Simulation summary

cobalt aluminide (CoAl) [P213, No. 198]
functional: DFT-LDA
density of electronic states g(E) within roughly 0.4 eV on either side of the Fermi level: 0.950 states/eV per atom

C1 O1 Ta2 [P3m1, No. 156]
functional: r2SCAN meta-GGA
density of electronic states g(E) within roughly 0.2 eV on either side of the Fermi level: 0.139 states/eV per atom
Drude plasma energy ħω_p averaged over directions: 2.324 eV
intraband plasma energy for polarisation parallel to the basal plane: 2.648 eV
Drude plasma energy ħω_p along the c axis: 1.476 eV
(ρλ)_avg over directions: 48.48 10⁻¹⁶ Ω m²
resistivity–mean free path product in the basal plane: 38.04 10⁻¹⁶ Ω m²

Pb3SnSTe3 [R3m], -2% uniaxial strain along [0001]
functional: PET-OMAD-S (machine-learned potential)
lowest Γ-point phonon frequency excluding acoustic modes (imaginary reported as negative): 35.14 cm^-1

lead sesquioxide (Pb2O3) [P21/c, No. 14], ε_[100] = +3%, uniaxial
functional: DD-RSH-CAM
calculated direct gap E_g,dir: 2.592 eV

rhombohedral potassium niobium oxide [R3m, No. 160]
functional: HSE06 hybrid DFT
ΔE_f: -2.6 eV atom⁻¹
expt.: KNbO3 (orthorhombic perovskite, Amm2): formation enthalpy -1336 kJ/mol (powder, 298 K, oxide melt solution calorimetry with thermochemical cycle)

InAsO4 [I41/amd]
functional: PET-OMAD-S (machine-learned potential)
VRH shear modulus G: 54.21 GPa
Hill Young's modulus E_H: 143.7 GPa
elastic constant C11: 207.8 GPa
elastic constant C12: 51.89 GPa
elastic constant C13: 112.5 GPa
elastic constant C33: 333.9 GPa

As4 Ge2 K3 Rb1 [Cm, No. 8], ε_[100] = -1%, uniaxial
functional: r2SCAN meta-GGA
calculated direct gap E_g,dir: 1.282 eV

Cd2 Hg1 Mg1 S2 Se2 [Pm, No. 6]
functional: HSEsol+SOC
electron band mass: 0.14 m_e

AsGaO2S [P4mm]
functional: DD-PBE0
calculated direct gap E_g,dir: 2.656 eV

SrLiZn [P4/nmm]
functional: HSE06 hybrid DFT
remark: doubtful: it relaxed to a cell whose proportions differ from the given one's by over 8%
calculated E_gap: 0.0 eV

LaCo2B2 [I4/mmm], -1% biaxial strain in the (001) plane
functional: DFT (PBEsol)
remark: without LO-TO splitting
highest Γ-point phonon frequency: 625 cm^-1

Ir1 Rh1 Ru1 W1 [Pmmm, No. 47]
functional: DFT (PBEsol)
ΔE_f: -0.2 eV atom⁻¹

Al1 Pd2 Y1 [P63/mmc, No. 194]
functional: LAK
density of electronic states g(E) within roughly 0.2 eV on either side of the Fermi level: 0.547 states/eV per atom

cadmium silicon phosphide (CdSiP2) [Pna21, No. 33]
functional: r2SCAN meta-GGA
lowest Γ-point phonon frequency excluding acoustic modes (imaginary reported as negative): 59.38 cm^-1

Ag2 Ge1 Se1 Te2 [Cmc21, No. 36], in the Ag2GeTe2S lattice
functional: r2SCAN meta-GGA
average nearest-neighbour interatomic distance: 2.524 angstrom
⟨d_NN⟩ (Se site, 4-fold coordination): 2.537 angstrom

CaZn2Ag2 [I4/mmm]
functional: HSE06 hybrid DFT
density of electronic states g(E) within roughly 0.2 eV on either side of the Fermi level: 0.363 states/eV per atom

Ni2 Si2 Zr1 [I4/mmm, No. 139], under biaxial strain of -2.25% in the (110) plane, other dimensions fixed
functional: HSE06 hybrid DFT
calculated E_gap: 0.0 eV

Ca1 Cu2 Ge1 Ti1 [I-4m2, No. 119], in the CaTiIr2Ge lattice
functional: r2SCAN meta-GGA
remark: doubtful
ab-plane electron-phonon resistivity at 300 K: 98.94 μΩ-cm
c-axis electron-phonon resistivity at 300 K: 259.4 μΩ-cm
λ_e-ph: 0.346
electronic mean free path at T = 300 K: 3.299 nm

Ac1 K2 La1 Se4 [P2/m, No. 10], in the K2AcLaS4 lattice
functional: AM05
calculated E_gap: 2.1 eV

In3 Te4 [R-3m, No. 166], +0.5% (0001) biaxial strain
functional: DFT-LDA
density of electronic states g(E) within roughly 0.2 eV on either side of the Fermi level: 0.251 states/eV per atom
elastic strain energy: 0.396 meV atom⁻¹
average of the two in-plane principal stresses (tension taken as positive): 0.363 GPa

HfFe5 [F-43m], at 2.5 GPa
functional: DFT (PBEsol)
calculated E_gap: 0.0 eV

Al2 C1 S1 [P-4m2, No. 115]
functional: DFT (PBEsol)
mean atomic volume: 15 Å3/atom

C3 P1 Zr4 [Pm-3m, No. 221]
functional: MS0
calculated E_gap: 0.0 eV

In2AlNSb2 [I-4m2]
functional: r2SCAN meta-GGA
density of electronic states g(E) within roughly 0.2 eV on either side of the Fermi level: 0.182 states/eV per atom

Hf1 In4 V2 [I4/mmm, No. 139]
functional: PET-OMAD-S (machine-learned potential)
mean atomic volume: 19 Å3/atom

beta-cristobalite silicon dioxide [I-42d, No. 122], shear strain of +2.4% between the [110] and [001] directions
functional: HSE06 hybrid DFT
calculated direct gap E_g,dir: 7.690 eV
expt.: unstrained SiO2 (P42/mnm): optical gap 8.75 eV (single crystal, 290 K, optical absorption threshold)

As1 B3 N2 [P3m1, No. 156], 8 GPa
functional: LAK
density of electronic states g(E) within roughly 0.2 eV on either side of the Fermi level: 0.064 states/eV per atom

BeZnS2 [P-4m2], -1.5% uniaxial strain along [001]
functional: r2SCAN meta-GGA
isotropic average of the lattice thermal conductivity tensor at 300 K: 29.40 W/mK
lattice thermal conductivity perpendicular to the c axis at 300 K: 32.51 W/mK
c-axis κ_lat at 300 K: 23.20 W/mK
directionally averaged lattice thermal conductivity at 300 K without isotope scattering: 32.32 W/mK

Cd3SnSeTe3 [P4/mmm]
functional: PET-OMAD-S (machine-learned potential)
ΔE_f: -0.3 eV atom⁻¹

L12 Mn3Pt, ε_[110] = -1.2%, uniaxial
functional: PET-OMat-S (machine-learned potential)
elastic strain energy: 1.515 meV atom⁻¹
uniaxial stress (tension positive): -3.210 GPa

Cd3 Hg5 S6 Se2 [P3m1, No. 156]
functional: HISS
calculated E_gap: 0.8 eV

C3 V1 W2 [Cm, No. 8]
functional: r2SCAN meta-GGA
mean atomic volume: 10 Å3/atom